DFT results

ZnFe₃ in Immm, No. 71 | PBEsol+SOC | net moment: 1.65 μB per atom
Mo4Ag3O12 in Im-3 | BEEF-vdW (remark: doubtful: it includes the strain energy of another functional's geometry) | energy of formation: -1.50 eV per atom
SmSF in P4/nmm, at 12 GPa | PBEsol | lattice constant a: 3.723 Å | lattice constant c: 6.612 Å | density: 7.301 g/cm³ | mean distance to the nearest neighbour: 2.511 Å | shortest distance from Sm to its first shell of neighbours: 2.399 Å | longest distance from Sm to its first shell of neighbours: 2.399 Å [measured: SmSF (P4/nmm) at ambient pressure: a = 3.884, c = 6.88 Å (single crystal, 293 K, single-crystal X-ray diffraction); SmSF (tetragonal PbFCl type, P4/nmm) at ambient pressure: density = 6.49 g/cm³ (X-ray density)]
MgPb₅Se₃Te₃ in P3m1, No. 156 | GFN1-xTB (tight binding) | volume: 27.0 Å³ per atom
SrNiO2 in P4/mmm | PBEsol | density: 5.881 g/cm³ | mean distance to the nearest neighbour: 2.069 Å | lattice constant a: 3.798 Å | lattice constant c: 3.489 Å | mean distance from the Ni site to its 4 nearest neighbours: 1.899 Å
Xe in P6₃/mmc, No. 194 | rVV10 | hole mass (harmonic mean over directions): 1.252 m_e
CdSnAsP in Ama2, C2 order with 58% unlike pairs | r2SCAN | volume: 26.9 Å³ per atom
CoRu₆Mo in Cmm2, No. 35, -0.8% uniaxial strain along [010] | MACE-MPA-0 (machine-learned potential) | energy relative to the unstrained cell: 1.381 meV/atom | uniaxial stress, positive in tension: -4.013 GPa
CuMnSc₂Si₄ in Amm2, No. 38, -1.2% biaxial strain in the (001) plane | BEEF-vdW | volume: 14.3 Å³ per atom
ZnBa₂SO₆ in R-3m, No. 166 | r2SCAN | volume: 12.5 Å³ per atom
NiPdGe₂ in P2₁/m, No. 11, at 6 GPa | BEEF-vdW | density of states within about 0.2 eV of the Fermi level: 0.338 states/eV per atom
ordered Hf₀.₅Zr₀.₅O₂ in I4₁/a, No. 88 | PBEsol (remark: without LO-TO splitting) | top optical phonon: 700 cm⁻¹
Pd6SbTe2 in I4mm, -0.5% biaxial strain in the (001) plane | HSE06 | volume: 19.0 Å³ per atom
BiTl₄Cu₄Cs₄Sb₃ in R3m, No. 160 | PBEsol | energy of formation: -0.15 eV per atom
Pd₂Li in Fd-3m, No. 227 | HSE06 | energy of formation: -0.29 eV per atom
TiHf₂SiO₈ in P2/m, No. 10 | r2SCAN | energy of formation: -3.41 eV per atom
PtCuAl6 in P4/mmm | revTPSS (remark: doubtful: it includes the strain energy of another functional's geometry) | energy of formation: -0.30 eV per atom
Tl2PbBr4 in C2/m, -3.6% uniaxial strain along [100] | HSE06 | energy relative to the unstrained cell: 0.843 meV/atom
Ag₃Hf₅ in P4/mmm, No. 123 | N12 | volume: 19.8 Å³ per atom
GaIn₃As₂Sb₂ in Pmm2, No. 25 | LDA | elastic Debye temperature: 227.6 K
MoNb₂Ge₂ in P4/mbm, No. 127 | r2SCAN | density: 8.743 g/cm³ | mean distance to the nearest neighbour: 2.596 Å | lattice constant a: 6.716 Å | lattice constant c: 3.597 Å | mean distance from the Nb site to its 6 nearest neighbours: 2.679 Å
beta-Si₃N₄, -2.4% uniaxial strain along [0001] | PBEsol | mean transverse strain: 0.451 %
Al₃Ni₃PtCo in P4mm, No. 99 | PBEsol | energy of formation: -0.52 eV per atom
Sn₂TiS₆ in R-3, No. 148 | r2SCAN+rVV10 (remark: doubtful: it includes the strain energy of another functional's geometry) | energy of formation: -0.85 eV per atom